At the r²SCAN level, Mg4Se3Te (Cm, No. 8) (uniaxially strained by +1% along [010], zero transverse strain) shows a lowest optical phonon at the zone centre (negative if imaginary) of 52.17 cm⁻¹, a mean electronic relative permittivity of 4.457 and a long-wavelength refractive index (mean over directions) of 2.111.
At the LDA level, AlCu2Pt (F-43m, No. 216) shows a density of states within about 0.2 eV of the Fermi level of 0.320 states/eV per atom and a mean Fermi velocity of 10.08 10⁵ m/s.
According to PBEsol, Pb6SSe4Te (P3m1, No. 156) has a bulk modulus of 53 GPa.
At the LDA level, Li3BN2 (P42/mnm) (at 5 GPa) shows a volume of 8.3 Å³/atom. In experiments on Li3BN2 (P42/mnm) at ambient pressure, the volume is 9.45 Å³/atom (diffraction).
At the PBEsol level, InB3N4 (P-4m2) shows a bulk modulus of 292 GPa.
At the PBEsol level, germanium diselenide (I4/mcm, No. 140) (remark: doubtful: differences from other cells or methods may come from unequal k-meshes, smearings or other settings) shows a lowest optical phonon at the zone centre (negative if imaginary) of -71.12 cm⁻¹.
According to HSE06, GeCu2O4 (Fddd, No. 70) (+1% isotropic strain within the (110) plane) has a magnetic moment of 0.00 μB/atom.
According to PBEsol, Al6Ga2Ru (P-62m, No. 189) has a bulk modulus of 98 GPa.
According to r2SCAN+rVV10, Sn2As2Te5 (P-3m1, No. 164) (+1% isotropic strain within the (0001) plane) has a theoretical smallest direct gap of 0.172 eV.
According to PET-OMat-S (machine-learned potential), PMCA CZTS has a mean lattice thermal conductivity at 300 K of 8.068 W/(m K), a lattice thermal conductivity across the c axis at 300 K of 8.348 W/(m K), a lattice thermal conductivity along the c axis at 300 K of 7.506 W/(m K) and a mean lattice thermal conductivity at 300 K with a single isotope of each element of 8.177 W/(m K). As measured, Cu2ZnSnS4 (I-4) has a thermal conductivity of 4.72 W/(m K) (300 K).
According to mTASK, SrSi4O9 (C2, No. 5) (remark: doubtful) has a hole mass (harmonic mean over directions) of 2.205 m_e.
At the HSE06 level, ScZn2NO2 (Cmc2_1, No. 36) (in the Zn2GaNO2 lattice) shows a lowest optical phonon at the zone centre (negative if imaginary) of 108.6 cm⁻¹.
According to r²SCAN, Al2Pd3 (I4/mmm, No. 139) has a resistivity at 300 K of 6.7 μΩ cm.
At the r²SCAN level, Zn2SrF6 (C2/m, No. 12) shows a static dielectric constant of 7.5.
According to PBEsol, B4P2BiSb (P-4m2, No. 115) (remark: without LO-TO splitting) has a highest zone-center phonon of 700 cm-1.
According to rVV10, Zr4HfS3Se7 (P3m1, No. 156) has a volume of 25.1 Å³/atom.
At the r²SCAN level, Ca3SnF2 (Cmcm) (-0.8% biaxial strain in the (001) plane) shows a theoretical smallest direct gap of 1.238 eV.
According to GW (G₀W₀@HSE06), chalcopyrite AGSe (I-42d, No. 122) has a theoretical band gap of 1.69 eV. Experiment gives it a band gap of 1.8 eV (chalcopyrite, 298 K).
At the PBEsol level, CaHg2Zn2S5 (R3m) (remark: doubtful) shows a mean electronic relative permittivity of 7.072 and a long-wavelength refractive index (mean over directions) of 2.659.
At the r2SCAN+D3(BJ) level, Sn6Si5Ge (Cm) shows a formation energy of 0.10 eV/atom.
According to optB88-vdW, Pb4SSe2Te (P2/m, No. 10) (-1.6% isotropic strain within the (001) plane) has a volume of 30.6 Å³/atom.
According to PBEsol, Al2NiMo (Fm-3m, No. 225) (+3% isotropic strain within the (001) plane) has a density of states within about 0.2 eV of the Fermi level of 0.910 states/eV per atom, a mean Fermi velocity of 3.442 10⁵ m/s, a Drude plasma energy (mean over directions) of 5.258 eV, a Drude plasma energy (in the basal plane) of 5.427 eV, a Drude plasma energy (along c) of 4.901 eV and a resistivity times mean free path, ρλ (mean over directions) of 7.288 10⁻¹⁶ Ω m².
At the PBEsol level, Hf3NbAl2 (P-3m1) shows an elastic constant C33 of 216.7 GPa, an elastic constant C44 of 55.80 GPa, a Drude plasma energy (mean over directions) of 3.179 eV, a Drude plasma energy (in the basal plane) of 2.918 eV, a Drude plasma energy (along c) of 3.643 eV and a resistivity times mean free path, ρλ (mean over directions) of 14.33 10⁻¹⁶ Ω m².
According to DD-r2SCANH, NiO2F2 (P-1, No. 2) (in the PdO2F2 lattice) has a magnetic moment of 0.00 μB/atom.
According to PBEsol, Ga2Ru2YC (P4/mmm, No. 123) (remark: without LO-TO splitting) has a highest zone-center phonon of 523 cm-1.
At the r²SCAN level, SnPb5Te6 (C2/m, No. 12) (remark: without LO-TO splitting) shows a highest zone-center phonon of 107 cm-1.
According to HSE06, MoLaN3 (P2_1/m, No. 11) has a highest zone-centre vibration of the computed cell of 973.0 cm⁻¹.
According to r²SCAN, GaAg2Sc (P4/mmm, No. 123) (in the ScPd2Ga lattice) has a density of states within about 0.2 eV of the Fermi level of 0.370 states/eV per atom, a mean Fermi velocity of 6.118 10⁵ m/s, a Drude plasma energy (mean over directions) of 5.449 eV, a Drude plasma energy (in the basal plane) of 5.959 eV, a Drude plasma energy (along c) of 4.248 eV and a resistivity times mean free path, ρλ (mean over directions) of 12.35 10⁻¹⁶ Ω m².
According to LDA, GaNiHf2 (P4/mmm, No. 123) has a density of states within about 0.2 eV of the Fermi level of 0.807 states/eV per atom and a mean Fermi velocity of 3.324 10⁵ m/s.
At the WC level, ZnTi2N MAX phase (-1% isotropic strain within the (0001) plane) shows a density of states within about 0.2 eV of the Fermi level of 0.585 states/eV per atom.
According to PBEsol+SOC, NbHfN2 (P6_3/mmc, No. 194) (remark: doubtful) has a density of states within about 0.2 eV of the Fermi level of 0.477 states/eV per atom.
At the HSE06+BSE level, palmierite-type barium orthovanadate (+0.75% uniaxial strain parallel to [1-100]) shows a binding energy of the lowest direct exciton of 1.963 eV and a refractive index at 589 nm with excitons of 1.998.